First-principles data

crystal	space group	theory	remark	formation energy from the elements [eV/atom]	measured
Pt5Cu	No. 123	LDA	-	0.0	-
CuTiF6	No. 87	PBEsol	-	-2.7	-
WMoSTe3	P3m1	LDA	doubtful: it includes the strain energy of another functional's geometry	-0.4	-
CsTl2NbS4	I-42m	PET-OMAD-S (machine-learned potential)	-	-0.8	-
Sc2Rh4TlAl	No. 123	vdW-DF3-opt1	-	-0.9	-
Sc3VRu4	No. 166	TM	doubtful: it includes the strain energy of another functional's geometry	-0.5	-
LiAl2TaO6	No. 148	MACE-MPA-0 (machine-learned potential)	-	-2.9	-
Pd2In	No. 12	optB86b-vdW	doubtful: it includes the strain energy of another functional's geometry	-0.5	Pd2In (Pnma): formation enthalpy = -181.2 kJ/mol (powder, 320 K, liquid-tin solution calorimetry)